Tl2YCuTe3 [P6_3/mmc, No. 194] by r²SCAN+rVV10 -> crystal density 7.20 g/cm^3, formation energy with respect to competing phases 20 meV/atom, E_coh per atom 3.74 eV per atom
LiEu2AlO4 [P2_1/m, No. 11] by PBE -> magnetization M 1.75 μ_B/atom
Co3Ga [P6_3/mmc, No. 194] by r2SCAN -> atomic volume 11.4 Å³ per atom
LiGe2VO6 [C2/c, No. 15] by r²SCAN+U+rVV10 -> crystal density 4.68 g/cm^3, formation energy with respect to competing phases 11 meV/atom
Cs2HfCl6 [Fm-3m, No. 225], start: r²SCAN by G0W0@r²SCAN -> minimum direct G0W0 band gap (r2SCAN starting point) 7.16 eV, energy difference between the lowest direct and fundamental quasiparticle gaps (G₀W₀, r²SCAN starting point) 0.00 eV; vs measured: optical gap = 5.6 eV (powder, photoluminescence excitation maximum of the intrinsic 375 nm emission)
Ru2Cl3F5 [C2] by r²SCAN+rVV10 -> formation energy per atom -1.41 eV per atom
alpha-B2O3 [P3121] by r²SCAN+rVV10 -> crystal density 2.61 g/cm^3, formation energy with respect to competing phases -1860 meV/atom, E_coh per atom 6.81 eV per atom; vs measured: density = 2.56 g/cm³ (B2O3-I (hexagonal)), cohesive energy = 6.4718 eV per atom (hexagonal, 0 K)
Cs2LiAlF6 [Fm-3m, No. 225] by HSE06 -> calculated smallest valence-to-conduction band separation at the same k-point 9.40 eV